DFT results

## SnAu₂InBi [P3m1, trigonal]
MACE-MPA-0 (machine-learned potential) results
volume: 29.2 Å³/atom

## PtAu₅ [P-62m, hexagonal], -3% uniaxial strain along [1-100]
r²SCAN results
volume: 17.1 Å³/atom

## W₃MoCu₂Al₁₀ [P4/mmm, tetragonal], +0.5% biaxial strain in the (001) plane
GGA-PBEsol results
volume: 14.5 Å³/atom

## Mn₂Pt₃Zn [P-3m1, trigonal]
GGA-PBEsol results
remark: not the ground state
volume: 14.3 Å³/atom

## Nb2SnReSe8 [Cm], +2.25% uniaxial strain along [010]
rev-vdW-DF2 results
volume: 22.8 Å³/atom

## ZrAs2O6F2 [P-3m1], -2.4% uniaxial strain along [0001]
rev-vdW-DF2 results
volume: 14.8 Å³/atom

## CrFe₄Ni₃ [C2, monoclinic]
r²SCAN results
remark: doubtful
volume: 11.6 Å³/atom

## 4H-ZnS
vdW-DF-C09 results
volume: 19.8 Å³/atom
observed: volume 19.81 Å³/atom (4-layer polytype, diffraction)

## TaNbC₂ [C2/m, monoclinic]
PET-OMAD-S (machine-learned potential) results
volume: 12.9 Å³/atom

## NbTi₂SSe₅ [P3m1, trigonal], +2% biaxial strain in the (0001) plane
r²SCAN+rVV10 results
volume: 22.2 Å³/atom

## SrInVF₆ [P312, trigonal]
HSE06 results
volume: 19.3 Å³/atom

## BaScAuTe₃ [Cmcm, orthorhombic]
r²SCAN results
volume: 30.7 Å³/atom

## Mg₄SSe₂Te [I-42m, tetragonal]
GGA-PBEsol results
volume: 26.8 Å³/atom

## SrCF [C2/m, monoclinic]
WC results
volume: 17.2 Å³/atom

## 2H-BaNiO₃
TPSS results
volume: 13.3 Å³/atom
observed: volume 13.20 Å³/atom (diffraction)

## HfZrPdS₆ [P1, triclinic], -2% biaxial strain in the (010) plane
SevenNet-l3i5+D3(BJ) (machine-learned potential) results
volume: 20.0 Å³/atom

## Ni₃Ge [P6₃/mmc, hexagonal]
r²SCAN+rVV10 results
volume: 10.9 Å³/atom

## C₁₈H₁₀Cl₂O₂Te₂ [P-1, triclinic]
MACE-MPA-0+D3(BJ) (machine-learned potential) results
volume: 12.6 Å³/atom

## CsNa₂TaSe₄ [I-42m, tetragonal]
AM05 results
volume: 33.4 Å³/atom

## Pd₂CoNiSb₈ [P-1, triclinic], -0.75% biaxial strain in the (001) plane
r²SCAN results
volume: 21.5 Å³/atom

## CdGe₂ZnO₄ [Cmmm, orthorhombic]
SevenNet-0 (machine-learned potential) results
volume: 12.9 Å³/atom

## La10Ag8ZnAu [I4/mmm]
r²SCAN results
volume: 27.6 Å³/atom

## Hg₂RhAl₃ [R-3m, rhombohedral], at 10 GPa
HSE06 results
volume: 16.1 Å³/atom

## SrAg₂SnS₃Se [P1, triclinic], -0.75% uniaxial strain along [010]
PET-OMat-S (machine-learned potential) results
volume: 25.6 Å³/atom

## NbCo₃NiAg [R3m, rhombohedral], at 2 GPa
PET-OMat-S (machine-learned potential) results
volume: 12.7 Å³/atom

## GeSi₂O₆ [C222, orthorhombic]
PET-OMAD-S (machine-learned potential) results
volume: 14.7 Å³/atom

## rhombohedral Bi₂Te₃, +0.8% uniaxial strain along [0001]
PET-MAD-S 1.6+D3(BJ) (machine-learned potential) results
volume: 35.2 Å³/atom
observed: unstrained Bi2Te3 (R-3m): volume 33.95 Å³/atom (diffraction)

## CdZn₃S₃Se [P3m1, trigonal]
LDA results
volume: 20.4 Å³/atom

## C₈H₄As₂ [P2₁/c, monoclinic], at 3 GPa
rVV10 results
volume: 12.2 Å³/atom

## SrZn₂Ga₂ [P4/nmm, tetragonal]
r²SCAN results
volume: 20.2 Å³/atom

## MgGe₂O₅ [Cmcm, orthorhombic]
r²SCAN results
volume: 10.6 Å³/atom

## Y₂OsPt₃Si₄ [P-4m2, tetragonal], -1.2% biaxial strain in the (001) plane
r²SCAN results
volume: 16.7 Å³/atom